We ran r2SCAN on triclinic ordered FrBr0.2Cl0.2I0.6 in No. 1 (ordered, space group P1, 40% unlike pairs) and found that its cell volume per atom is 56.4 A^3/atom.
When monoclinic MoTa in No. 12 is calculated with r2SCAN+SOC, the enthalpy of formation is -0.17 eV per atom.
When Al2Ge2Te7 in C2/m is calculated with PBEsol, the average nearest-neighbor distance at the 4-coordinate Al site is 2.788 Å.
We ran SOGGA on monoclinic AlCsSe2 in No. 15 and found that its harmonic mean of the directional hole effective masses is 1.289 mₑ, its G_VRH is 7.58 GPa, its isotropic Young's modulus in the Voigt–Reuss–Hill (VRH) scheme is 19.38 GPa, its Poisson's ratio (Voigt–Reuss–Hill average) is 0.279 and its longitudinal wave speed cL in a polycrystal is 2.477 km s⁻¹.
When orthorhombic cyanogen (C2N2) in No. 61 ((001) biaxial strain, ε∥ = +2%, ε⊥ = 0) is calculated with evGW@r2SCAN, the computed min. direct gap is 10.14 eV.
In experiments on N2 (Pa-3), the optical gap is 8.5 eV (film, 6 K, VUV absorption). When N in P21 is calculated with HSE06+D3, the computed min. direct gap is 9.547 eV.
When hexagonal Cu4Ti3SiGe in No. 190 is calculated with PET-OMAD-S (machine-learned potential), the enthalpy of formation is -0.43 eV per atom.
When Al2SiO5 in Cmcm (on the lattice of Al2TiO5) is calculated with LDA, the harmonic mean of the directional hole effective masses is 1.964 mₑ.
We ran HSE06 on tetragonal Ni2RuAlC in No. 123 and found that its computed Eg is 0.00 eV.
We ran HSE06 on cubic FeAc2NaO6 in No. 225 (remark: not the ground state) and found that its computed Eg is 2.70 eV.
We ran OFR2 on orthorhombic selenium trioxide (SeO3) in No. 63 (at 4 GPa) and found that its CBM effective mass is 0.56 mₑ.
We ran LAK on monoclinic Bi2PS2 in No. 12 and found that its harmonic mean of the directional hole effective masses is 0.333 mₑ.
When trigonal Al3Co4Ni2 in No. 164 is calculated with HSEsol, the total magnetic moment per atom is 0.77 μB per atom.
When Fe2Co7Pt3 in Cm (-1% biaxial strain in the (001) plane) is calculated with HSE12s, the total magnetic moment per atom is 1.82 μB per atom.
We ran r2SCAN on LiCuZnHfS4 in P222 (+2% uniaxial strain along [010], other dimensions held) and found that its computed min. direct gap is 1.702 eV.
We ran r2SCAN on MnO in Cm and found that its total magnetic moment per atom is 0.00 μB per atom.
We ran WC on trigonal MoCuF6 in No. 147 and found that its highest spin magnetic moment among all atomic sites is 2.309 μ_B.
When cubic NbZnF6 in No. 225 is calculated with optB86b-vdW (remark: doubtful: the average over energy may be far from the value at the Fermi level itself, and can even change the other way), the mean density of states in a window of roughly ±0.2 eV centred on EF is 1.859 states/eV per atom.
When tetragonal GaPd2SrP in No. 107 is calculated with PBEsol, the enthalpy of formation is -0.83 eV per atom.
When orthorhombic Ni3Sr2O5 in No. 71 is calculated with r2SCAN (remark: doubtful: it includes the strain energy of another functional's geometry), the enthalpy of formation is -1.84 eV per atom.
When tetragonal WRb2Br2I4 in No. 139 is calculated with WC (remark: doubtful: it includes the strain energy of another functional's geometry), the enthalpy of formation is -0.95 eV per atom.
We ran PBEsol on orthorhombic Sc4GeTe3 in No. 65 (ordered, space group Immm, 42% unlike pairs) and found that its mean density of states in a window of roughly ±0.4 eV centred on EF is 0.478 states/eV per atom and its energy per atom referenced to the Cmmm atomic arrangement is 0.000 meV atom⁻¹.
We ran HSE06 on rhombohedral GaZnSbS in No. 160 and found that its enthalpy of formation is -0.48 eV per atom.
When monoclinic C4H16Cl4FeN2 in No. 14 (at 2 GPa) is calculated with HSE06+D3(BJ), the highest spin magnetic moment among all atomic sites is 3.586 μ_B.
Measurements on unstrained TiO2 (I41/amd) find a volume of 11.37 Å³/atom (298 K, diffraction). We ran GFN1-xTB (tight binding) on anatase titanium dioxide (-3% isotropic strain within the (001) plane) and found that its cell volume per atom is 10.1 A^3/atom.
We ran PBEsol on orthorhombic Ag2Sr2SeTeF2 in No. 35 and found that its incompressibility is 56 GPa.
When tetragonal BiNa2CsSe4 in No. 121 is calculated with HSE06, the CBM effective mass is 0.79 mₑ.
We ran LDA on hexagonal Co6NiGe in No. 187 (+0.75% isotropic strain within the (0001) plane) and found that its mean density of states in a window of roughly ±0.2 eV centred on EF is 1.288 states/eV per atom, its spin polarisation in the vicinity of the Fermi level is -63.76 % and its highest spin magnetic moment among all atomic sites is 1.345 μ_B.
When orthorhombic chromium(II) bromide (CrBr2) in No. 36 is calculated with r2SCAN+D3(BJ) (remark: not the ground state), the G_VRH is 10.66 GPa, the isotropic Young's modulus in the Voigt–Reuss–Hill (VRH) scheme is 27.08 GPa, the highest spin magnetic moment among all atomic sites is 3.704 μ_B and the Poisson's ratio (Voigt–Reuss–Hill average) is 0.271.
We ran PBEsol on NaCu2InTiSe4 in P-42m (on the lattice of Cu2AgInTiSe4) (remark: doubtful) and found that its harmonic mean of the directional hole effective masses is 1.056 mₑ.
When trigonal Mg5CdS6 in No. 156 is calculated with HSE06, the crystal density is 2.553 g/cm^3, the mean nearest-neighbor separation is 2.455 Å, the lattice parameter a is 4.028 Å, the length of lattice vector c is 19.73 Å and the average nearest-neighbor distance at the 4-coordinate S site is 2.467 Å.
We ran RS-DDH on trigonal FeC6Si2N6 in No. 164 and found that its computed Eg is 4.96 eV.